1. monoclinic BaFe2O4 (barium iron oxide) (C2/c): DFT (r2SCAN) mean atomic volume 15.6 A^3/atom [measured: BaFe2O4 (Cmc21): volume 15.40 Å³/atom (diffraction)]
2. hexagonal MgFe6Ge6 (magnesium iron germanide) (P6/mmm): DFT (r2SCAN) mean atomic volume 13.8 A^3/atom [measured: volume 13.76 Å³/atom (diffraction)]
3. Fe5CoB2 (Amm2): DFT (r2SCAN) mean atomic volume 9.9 A^3/atom
4. hexagonal Li-Ba-Sn-Bi compound Li3Ba3Sn2Bi (P-6m2), spin polarisation off: DFT (r2SCAN) mean atomic volume 32.7 A^3/atom
5. LiOsWO6 (Pbcn): r²SCAN+rVV10 mean atomic volume 10.6 A^3/atom
6. monoclinic AlMoF6 (aluminum molybdenum fluoride) (C2/m): r²SCAN+U mean atomic volume 12.3 A^3/atom
7. PtCd3Zn (Cmme): DFT (r2SCAN) mean atomic volume 22.7 A^3/atom
8. tetragonal ThRhGe (thorium rhodium germanide) (I41md): DFT (PBEsol) mean atomic volume 20.9 A^3/atom
9. monoclinic Co3Sc2F15 (cobalt scandium fluoride) (C2/m): DFT (PBEsol) mean atomic volume 15.0 A^3/atom
10. Li2CoO2 (P-4m2): DFT (r2SCAN) mean atomic volume 9.4 A^3/atom
11. hexagonal KCaBe3F9 (potassium calcium beryllium fluoride) (P-6c2): r²SCAN0 mean atomic volume 14.0 A^3/atom
12. monoclinic ordered PdI1.5Cl0.5 (Pc): rev-vdW-DF2 mean atomic volume 29.5 A^3/atom
13. melilite-type Ge2MgO7Sr2: DFT (r2SCAN) mean atomic volume 14.8 A^3/atom
14. monoclinic La4OsI5 (lanthanum osmium iodide) (C2/m): DFT (r2SCAN) mean atomic volume 40.0 A^3/atom
15. hexagonal W-Mn-Fe compound W2MnFe3 (P63/mmc): DFT (r2SCAN) mean atomic volume 12.6 A^3/atom
16. cubic Ba-Zn-Al compound BaZn4Al4 (F-43m): DFT (r2SCAN) mean atomic volume 19.9 A^3/atom
17. tetragonal CaCo4Be2B2 (calcium cobalt beryllium boride) (P-4): DFT (r2SCAN) mean atomic volume 10.8 A^3/atom
18. monoclinic CeYW2N6 (cerium yttrium tungsten nitride) (Cm): DFT (r2SCAN) mean atomic volume 12.3 A^3/atom
19. monoclinic K-Pt-Bi compound KPtBi (P21/m), spin polarisation off: DFT (r2SCAN) mean atomic volume 31.2 A^3/atom
20. hexagonal TlCdVO4 (thallium cadmium vanadium oxide) (P63): DFT (r2SCAN) mean atomic volume 18.7 A^3/atom
21. trigonal NaNi2AlO6 (sodium nickel aluminum oxide) (P312): r²SCAN+rVV10 mean atomic volume 11.2 A^3/atom
22. hexagonal Fe3Mn3P2Si (P-62m): DFT (r2SCAN) mean atomic volume 11.7 A^3/atom
23. monoclinic Ca2LuVO6 (calcium lutetium vanadium oxide) (P21/c): DFT (r2SCAN) mean atomic volume 12.0 A^3/atom
24. Hg3AlO2F6 (R-3m): r²SCAN+rVV10 mean atomic volume 12.9 A^3/atom
25. orthorhombic Pb2ZrTiO6 (lead zirconium titanium oxide) (Pmm2): hybrid DFT (HSE06) mean atomic volume 13.9 A^3/atom
26. tetragonal Ta-Nb-W compound Ta2Nb2W3 (I4/mmm), spin polarisation off: DFT (r2SCAN) mean atomic volume 17.0 A^3/atom
27. trigonal AsCaLaTe (P3m1): DFT (PBE) mean atomic volume 32.0 A^3/atom
28. tetragonal LiSrVS4 (lithium strontium vanadium sulfide) (I-4): DFT (PBE) mean atomic volume 24.0 A^3/atom
29. orthorhombic AuCl (gold chloride) (Cmcm): r²SCAN+rVV10 mean atomic volume 23.8 A^3/atom
30. monoclinic LiLuW2O8 (lithium lutetium tungsten oxide) (C2): r²SCANh mean atomic volume 11.8 A^3/atom
31. trigonal Zr-Pd-Pt-Sn compound Zr3PdPt2Sn3 (P3m1): DFT (PBE) mean atomic volume 21.9 A^3/atom
32. orthorhombic FGdO5U2 (Imm2): DFT (r2SCAN) mean atomic volume 13.7 A^3/atom